Within r2SCAN+U, Cu2 O11 Ta4 [No. 15] (spin polarization neglected) is found to have a volume of 12.3 Å³/atom.
Cu1 Te2 Y1 [No. 156] was studied in r²SCAN, where its electronic permittivity by r2SCAN equals 10.38.
Al2 Ni1 Pt1 Si2 [No. 115] was studied in r²SCAN, where its density equals 6.73 g/cm³, its energy above competing phases equals 30 meV/atom, its cohesive energy equals 5.14 eV/atom and its states at Fermi level equals 0.23 per eV per atom.
Ge1 O4 V1 [No. 109] was studied in Boltzmann equation in r2SCAN+U, where its share of the lattice thermal conductivity that is tunnelling between modes at 300 K by the Boltzmann equation in r2SCAN+U equals 3.48 % and its mean width of the phonons, as a share of their frequency, at 300 K by the Boltzmann equation in r2SCAN+U equals 1.52 %.
Within GGA-PBEsol, Ge1 Ni2 Sb1 [No. 187] is found to have a net moment of 0.00 μB/atom.
Within r2SCAN+rVV10, SrMn2OTe2 [Pmmn] is found to have a volume of 25.4 Å³/atom.
As1 Ga1 Se1 [No. 164] was studied in r2SCAN+rVV10, where its volume equals 24.2 Å³/atom.
Within r²SCAN, B1 Be1 Ga1 O4 [No. 146] is found to have a bulk modulus of 204 GPa.
a beta-silicon triboride(101) slab was studied in r²SCAN, where its surface energy equals 2.21 J/m2.
MoIr2 [Pmmn] was studied in r²SCAN, where its shear modulus equals 189 GPa and its Young's modulus equals 479 GPa.
Hf2 Pt6 Ta1 [No. 63] (gap: HSE06, wavelength: 365, period: 100, width: 27, height: 150) was studied in r2SCAN, with independent particles, where its film's refractive index n at 365 nm equals 4.04 and its film's extinction coefficient k at 365 nm equals 2.43.
Bi2Nb3Te5 [I-43m] (temperature: 600, bands: hse06, carriers: holes, doping: 19) was studied in r2SCAN's bands fitted to HSE06's (with spin-orbit coupling), where its band gap of the bands used, in HSE06 with spin-orbit coupling equals 0.85 eV.
Within r2SCAN+rVV10, Cs1 Cu1 Gd2 S4 [No. 63] is found to have a free path beyond which half of the heat is carried at 300 K by the Boltzmann equation in r2SCAN of 45.0 nm and a share of the heat-carrying phonons' scattering that is by four-phonon collisions at 300 K by the Boltzmann equation in r2SCAN of 8.8 %.
Within r2SCAN+U, T′-La2CuO4 [I4/mmm] is found to have a largest atomic moment of 0.56 μB, a magnetisation of 0.00 T and a lead of parallel spins over the best other order of -153 meV per magnetic atom. In experiments on La2CuO4 (Cmce), the ordered moment is 0.6 μB (for Cu, neutron diffraction).
Ge3 Hf5 Os1 [No. 193] was studied in GGA-PBEsol, where its energy of formation equals -0.54 eV/atom.
Within r²SCAN, AlAsO4 (aluminum arsenate) [No. 65] (temperature: 300) is found to have a lattice thermal conductivity along c at 300 K by the Boltzmann equation in r2SCAN of 69.15 W/(m K).